Simulation summary

| crystal | symmetry | case | theory | remark | result | experiment |
|---|---|---|---|---|---|---|
| monoclinic Sn2PbSi5 | Pm, monoclinic | biaxially strained by +2.4% in the (001) plane | PBE | - | volume per atom 27.3 Å³/atom | - |
| cubic Fe3AlH | Pm-3m, cubic | uniaxially strained by -2.4% along [110] | r2SCAN | - | average DOS within approximately ±0.2 eV of the Fermi level 0.493 states/eV per atom; spin polarization ratio near the Fermi energy -30.92 %; maximum local spin moment 2.418 μB | - |
| rhombohedral Sc3InN4 | R-3m, rhombohedral | - | PBEsol | - | volume per atom 11.5 Å³/atom | - |
| C15 CaPd2 | Fd-3m, cubic | 8 GPa | PBE | - | average DOS within approximately ±0.2 eV of the Fermi level 0.554 states/eV per atom | - |
| Dy2IrNi | Fm-3m | +0.5% uniaxial strain along [001] | PBEsol | - | maximum local spin moment 4.691 μB | - |
| monoclinic CdCo2O3 | C2/m, monoclinic | - | PBE | - | total magnetic moment per atom 0.00 Bohr magnetons per atom | - |
| ZrTa2NbN4 | P2/m | - | PBEsol | - | E_form -1.34 eV/atom | - |
| trigonal GaVC2 | P3m1, trigonal | (0001) biaxial strain, ε_∥ = +2%, ε_⊥ = 0 | r2SCAN | doubtful: the average over energy may be far from the value at the Fermi level itself, and can even change the other way | average DOS within approximately ±0.4 eV of the Fermi level 0.316 states/eV per atom | - |
| hexagonal LaZn2 | P6/mmm, hexagonal | - | PET-OMat-S (machine-learned potential) | - | volume per atom 23.2 Å³/atom | LaZn2 (Imma): volume 23.00 Å³/atom (diffraction) |
| NaCl-type tin antimonide | - | uniaxially strained by -2% along [111] | PBE | doubtful | mean ε_trans 0.816 % | - |
| rhombohedral ScGaN2 | R-3m, rhombohedral | with the lattice vectors of ScInN2 | PBE | without LO-TO splitting | highest Γ-point phonon frequency 544 cm^-1 | - |
| monoclinic YSc2GaN4 | C2/m, monoclinic | uniaxially strained by -2.4% along [001] | PBE | - | theoretical bandgap 0.32 eV | - |
| γ-silicon nitride | - | - | PBE | - | volume per atom 8.4 Å³/atom | Si3N4 (P63/m): volume 10.42 Å³/atom (diffraction) |
| CuPt-ordered GaAlAs2 | - | biaxially strained by +2.4% in the (0001) plane | PBE | - | energy difference ΔE with respect to the unstrained lattice 11.76 meV atom⁻¹; average in-plane normal stress (+ tensile, − compressive) 3.252 GPa | - |
| cubic FePb2TaS6 | Fm-3m, cubic | - | r2SCAN | - | average DOS within approximately ±0.2 eV of the Fermi level 0.283 states/eV per atom; spin polarization ratio near the Fermi energy -71.35 %; maximum local spin moment 3.668 μB | - |
| rhombohedral MgZnO2 | R3m, rhombohedral | biaxially strained by -1.6% in the (0001) plane | PBEsol | without LO-TO splitting | highest Γ-point phonon frequency 556 cm^-1 | - |
| beta-Ga2O3 | C2/m | -1.5% biaxial strain in the (010) plane | GFN1-xTB (tight binding) | - | volume per atom 11.0 Å³/atom | unstrained Ga2O3 (C2/m): volume 10.44 Å³/atom (273 K, diffraction) |
| InSe | R3m | - | PBE+D3 | - | lowest zone-centre optic mode frequency (negative when imaginary) 40.10 cm^-1 | - |
| orthorhombic GaAl5As6 | Pmm2, orthorhombic | - | LDA | - | theoretical bandgap 1.34 eV | - |
| FePd2Pt | Fmmm | spins alternating (100) planes | BLYP | - | average DOS within approximately ±0.4 eV of the Fermi level 0.994 states/eV per atom; maximum local spin moment 3.259 μB | - |
| trigonal PbGe2 | P-3m1, trigonal | - | PBE | - | average DOS within approximately ±0.2 eV of the Fermi level 0.169 states/eV per atom | - |
| InGaN2 | P-4m2 | -1% uniaxial strain along [100] | PET-OMat-S (machine-learned potential) | - | volume per atom 13.7 Å³/atom | - |
| orthorhombic Zn4SSe2Te | Pmm2, orthorhombic | uniaxially strained by -1% along [100] | Stillinger-Weber (force field) | - | energy difference ΔE with respect to the unstrained lattice 0.761 meV atom⁻¹; tension-positive uniaxial stress -1.020 GPa | - |
| tetragonal Ba2RuSnO6 | P4/mmm, tetragonal | - | r2SCAN | - | crystallographic density D_x 7.213 g cm⁻³; mean distance to the closest neighbouring atom 2.196 angstrom; a-axis length 5.784 angstrom; unit cell dimension c 4.063 angstrom; mean distance d_avg of the 6 nearest atoms from the Ru site 2.024 angstrom | - |
| antifluorite lithium telluride | - | uniaxially strained by -4.5% along [001] | PET-OMAD-S (machine-learned potential) | - | volume per atom 21.8 Å³/atom | unstrained Li2Te (Fm-3m): volume 22.93 Å³/atom (diffraction) |
| trigonal SiGe | P3m1, trigonal | uniaxially strained by -1% along [1-100] | RPBE | - | theoretical bandgap 0.42 eV | Si0.5Ge0.5 (alloy, amorphous): optical gap 1.45 eV (film, hydrogenated a-Si,Ge:H, about 50 at.% Ge, glow discharge, Tauc plot) |
| cubic Li2CdPb | Fm-3m, cubic | - | PBEsol | - | average DOS within approximately ±0.2 eV of the Fermi level 0.325 states/eV per atom; average v_F 10.60 10⁵ m/s | - |
| tetragonal titanium digermanide | I4/mmm, tetragonal | - | PBE | - | volume per atom 16.4 Å³/atom | TiGe2 (Fddd): volume 15.97 Å³/atom (diffraction) |
| ThRu2 | Fd-3m | +2% biaxial strain in the (001) plane | WC | doubtful: the average over energy may be far from the value at the Fermi level itself, and can even change the other way | average DOS within approximately ±0.2 eV of the Fermi level 1.213 states/eV per atom | - |
| monoclinic Sc4AlN5 | C2/m, monoclinic | - | PBEsol | - | volume per atom 10.6 Å³/atom | - |
| γ-TiAl | P4/mmm | at 1.5 GPa | PBEsol | - | average DOS within approximately ±0.2 eV of the Fermi level 0.900 states/eV per atom; average v_F 3.702 10⁵ m/s | - |
| trigonal In3ScAl2N6 | P31m, trigonal | - | LAK | - | effective mass of electrons 0.23 m0 | - |